- Hg2CdTe3 (#36): r2SCAN+D3(BJ)-ATM (remark: doubtful: the gap is so narrow that the bands may be crossed or inverted) calculated smallest direct gap 0.133 eV
- AgVF6 (C2/m): WC calculated smallest direct gap 1.021 eV
- YLu3O6 (#156), using the La3YO6 cell parameters: GGA-PBEsol calculated smallest direct gap 3.015 eV
- dimagnesium silicate (#164): DSH calculated smallest direct gap 8.816 eV [experiment: Mg2SiO4 (forsterite, Pnma): band gap = 8.8 eV]
- silver aluminum ditelluride (#115), using the AgGaTe2 cell parameters: GGA-PBEsol calculated smallest direct gap 0.553 eV [experiment: unstrained AgAlTe2 (I-42d): band gap = 2.3 eV]
- Ag2SrSiS4 (#23): HSE calculated smallest direct gap 2.141 eV
- Ag4S3O3 (P1), +2% biaxial strain in the (100) plane: GW (G₀W₀@HSE06) (remark: doubtful) calculated smallest direct gap 0.949 eV
- Ca4Bi2O (I4/mmm), +6.75% shear strain between [001] and [110]: HSE calculated smallest direct gap 1.708 eV, energy relative to the unstrained cell 10.49 meV/atom, shear stress 1.897 GPa
- Be3CdS3Se (#25): TM calculated smallest direct gap 2.712 eV
- Zn3CdSe3Te (#8), under uniaxial strain of -3% in the [001] direction: rev-vdW-DF2 calculated smallest direct gap 0.322 eV
- HfBi2CaO6 (#146), biaxially strained by -1.2% in the (0001) plane: GGA-PBEsol calculated smallest direct gap 3.207 eV
- Zn4HgSSe4 (#160): r²SCAN calculated smallest direct gap 0.694 eV
- ScAg2CsP2O8 (#164), using the CsK2ScP2O8 cell parameters: HSE calculated smallest direct gap 3.877 eV
- rock-salt calcium monoselenide, +1.5% strain along [111], no Poisson relaxation: GGA-PBEsol calculated smallest direct gap 2.825 eV [experiment: unstrained CaSe (NaCl structure, Fm-3m): smallest direct gap = 4.9 eV (2 K, at X)]
- YSbO3 (#160), external pressure of 1.5 GPa: HSE calculated smallest direct gap 4.869 eV
- CaIrO3-type magnesium metasilicate, under uniaxial strain of -1% in the [010] direction: GGA-PBEsol calculated smallest direct gap 5.040 eV [experiment: unstrained MgSiO3 (enstatite, Pbca): band gap = 8.8 eV (300 K, normal-incidence specular reflectance)]